First-principles data

When BaGe [Cmcm] (-2% uniaxial strain along [100]) is calculated with PBE, the cell volume per atom is 34 A^3/atom. As measured, unstrained BaGe (Cmcm) has a volume of 32.45 Å³/atom (diffraction).